Th5Sn3 (P63/mcm)
functional: DFT-PBEsol
volume: 29.9 Å³ per atom
expt.: volume 30.53 Å³/atom (diffraction)

L12 AgAu3 (Pm-3m)
functional: DFT-PBEsol
remark: without LO-TO splitting
highest zone-center phonon frequency: 160 cm⁻¹

tetragonal AgCd₃CoPt₃ (P4mm, No. 99), on the lattice of CoNi3AgCd3
functional: DFT-PBE
density of states within about 0.2 eV of the Fermi level: 0.752 states/eV per atom
spin polarisation near the Fermi level: -53.04 %
largest spin moment on one atom: 1.481 μB

CoCu2 (I4/mmm), -1% biaxial strain in the (110) plane
functional: DFT-r2SCAN
net magnetic moment: 0.58 μB per atom

C15 Cr₂Nb (Fd3̄m, No. 227), -1.2% biaxial strain in the (001) plane
functional: DFT-PBEsol
density of states within about 0.2 eV of the Fermi level: 1.083 states/eV per atom
energy relative to the unstrained cell: 3.535 meV/atom
mean in-plane stress, positive in tension: -3.547 GPa

cubic AlLuPdZn (F4̄3m, No. 216)
functional: PW91
remark: without LO-TO splitting
highest zone-center phonon frequency: 217 cm⁻¹

tetragonal HfO₉Pb₃Ti₂ (P4mm, No. 99)
functional: DFT-r2SCAN
calculated smallest direct gap: 3.217 eV

tetragonal Cu₂TiZr (P4mm, No. 99)
functional: DFT-PBE
calculated band gap: 0.00 eV

t-Te
functional: DFT-r2SCAN
remark: without LO-TO splitting
highest zone-center phonon frequency: 142 cm⁻¹
expt.: highest zone-centre phonon 141.1 cm⁻¹ (hexagonal (trigonal) tellurium, Raman)

tetragonal CaO₄W (I4₁/a, No. 88), -1% biaxial strain in the (001) plane
functional: MACE-MPA-0 (machine-learned potential)
volume: 13.5 Å³ per atom
expt.: unstrained CaO4W (I41/a): volume 13.04 Å³/atom (298 K, diffraction)

trigonal SeTe₇V₂W₂ (P3m1, No. 156)
functional: DFT-r2SCAN
density of states within about 0.4 eV of the Fermi level: 0.169 states/eV per atom
spin polarisation near the Fermi level: 4.87 %
largest spin moment on one atom: 1.178 μB

orthorhombic VW₃ (Cmmm, No. 65), +2.4% biaxial strain in the (010) plane
functional: AM05
volume: 15.5 Å³ per atom

hexagonal BInN₂ (P6̄m2, No. 187)
functional: DFT (LDA)
formation energy: 0.81 eV per atom

monoclinic Al₂CdSe₂Te₂ (C2, No. 5), -1.5% biaxial strain in the (001) plane
functional: PW91
mean electron effective mass: 0.20 electron masses

In₂SeTe, nanosheet, +1% uniaxial strain in its plane, at right angles to a shortest lattice vector
functional: DFT-PBEsol
mean distance to the nearest neighbour: 2.734 Å
height between the outermost atoms: 5.418 Å
shortest distance from Te to its first shell of neighbours: 2.807 Å
longest distance from Te to its first shell of neighbours: 2.810 Å
transverse strain in the plane: -0.256 %

monoclinic Ge₂Pb₂SSe₂Te (Pm, No. 6)
functional: rVV10
calculated band gap: 0.43 eV

rhombohedral GeRu₄Si₃ (R3, No. 146), +2.4% uniaxial strain along [0001]
functional: DFT (LDA)
remark: doubtful: the gap is so narrow that the bands may be crossed or inverted
calculated smallest direct gap: 0.205 eV

MgCd2ZnO4 (Pm), +2.4% biaxial strain in the (001) plane
functional: DFT-PBEsol
longest distance from O to its first shell of neighbours: 2.228 Å
strain normal to the (001) plane: -2.684 %

orthorhombic Hf₃N₂O₃ (Cmcm, No. 63), +1.5% uniaxial strain along [001]
functional: DFT-r2SCAN
longest distance from O to its first shell of neighbours: 2.329 Å
mean transverse strain: -0.338 %

cubic Co₂Zr (Fd3̄m, No. 227)
functional: DFT-PBE
density of states within about 0.2 eV of the Fermi level: 1.240 states/eV per atom

monoclinic Mo₇W (P2/m, No. 10), +1.6% biaxial strain in the (100) plane, other dimensions held
functional: MACE-MPA-0 (machine-learned potential)
energy relative to the unstrained cell: 16.27 meV/atom
mean in-plane stress, positive in tension: 9.857 GPa

monoclinic Ge₄SSe₄Sn (C2/m, No. 12), +1.5% biaxial strain in the (001) plane
functional: r2SCANh
calculated band gap: 0.00 eV

rhombohedral Cl₃CsGe (R3m, No. 160), +0.75% uniaxial strain along [1-100]
functional: HSE06@PBE
calculated smallest direct gap: 2.804 eV

rhombohedral CCrNZr (R3m, No. 160), -1.5% biaxial strain in the (0001) plane, other dimensions held
functional: DFT-PBE
remark: not the ground state
net magnetic moment: 0.53 μB per atom